Within r²SCAN, cubic Li2ThIn (space group Fm-3m, #225) is found to have a calculated band gap of 0.00 eV.

rhombohedral Ca2AsI (space group R-3m, #166) was studied in r2SCAN+rVV10, where its calculated least direct gap equals 2.11 eV.

Within r²SCAN, tetragonal CaIn2Pb (space group P4/mmm, #123) is found to have a volume of 27.1 Å³ per atom.

monoclinic ZnSeO4·H2O (space group C2/c, #15) was studied in r2SCAN+rVV10, where its volume equals 10.5 Å³ per atom.

Within r2SCAN+rVV10, alpha-Ga2O3 (space group R-3c) is found to have a volume of 9.6 Å³ per atom. Experimentally, Ga2O3 (C2/m) has a volume of 10.44 Å³/atom (273 K, diffraction).

RbScO2 (space group R-3m) was studied in r2SCAN, of the electrons alone, at long wavelengths, where its refractive index equals 1.935 and its birefringence equals 0.128.

Within HSE06, Zn5Sb2Br4 (space group P31m) is found to have a calculated band gap of 1.83 eV.

Within DD-r2SCANH with spin-orbit coupling, Pb2HgO2Br2 (space group C2/m) is found to have an excess of the least direct gap over the band gap by DD-r2SCANH of 0.32 eV.